Task: estimate the r2SCAN+U result for NiRuF$_6$ (space group R$\bar{3}$, no. 148).
Answer: total magnetic moment per atom 0.00 μB per atom

Task: estimate the r2SCAN+rVV10 result for orthorhombic BaBr$_2$ (space group Pnma, no. 62).
Answer: theoretical minimum direct energy gap 4.66 eV

Task: estimate the r2SCAN+rVV10 result for Tl$_2$PS$_3$ (space group P$\bar{1}$, no. 2).
Answer: volume 26.9 Å³ per atom
In the lab, Tl2PS3 (Pbca) shows a volume of 25.91 Å³/atom (diffraction).

Task: estimate the HSE06 result for Cs2ThF6 (space group P-31m).
Answer: theoretical E$_g$ 8.03 eV

Task: estimate the r²SCAN result for TiBe4Al (space group F-43m).
Answer: rigidity modulus 29 GPa and modulus of elasticity in tension 80 GPa

Task: estimate the r²SCAN result for LiMgIrO$_4$ (space group Imma, no. 74).
Answer: volume 11.0 Å³ per atom

Q: What does PBE give for Cs$_3$CoI$_5$ (space group P6$_3$mc, no. 186)?
A: The E$_f$ is -1.07 eV atom⁻¹.

Task: estimate the DD-r2SCANH with spin-orbit coupling result for NaMg$_3$InTe$_5$ (space group P3m1, no. 156).
Answer: theoretical E$_g$ 1.71 eV

Q: What does HSE06 give for Os$_2$SbAsTe$_2$ (space group P$\bar{1}$, no. 2)?
A: The theoretical E$_g$ is 1.61 eV.

Task: estimate the r2SCAN+rVV10 result for Ba$_2$AsCl (space group R$\bar{3}$m, no. 166).
Answer: E$_f$ -2.03 eV atom⁻¹

Task: estimate the PBE result for Cs$_2$PtSb$_2$ (space group Cmcm, no. 63).
Answer: volume 41.4 Å³ per atom

Task: estimate the a learned potential, which relaxed it where DFT didn't result for ReFeBe$_4$ (space group F$\bar{4}$3m, no. 216).
Answer: volume of the structure optimised with an ML potential alone 9.19 Å³ per atom, formation energy of the structure optimised solely with a machine-learnt potential -0.211 eV atom⁻¹ and energy above the hull after geometry optimization with a machine-learning force field alone 84 meV per atom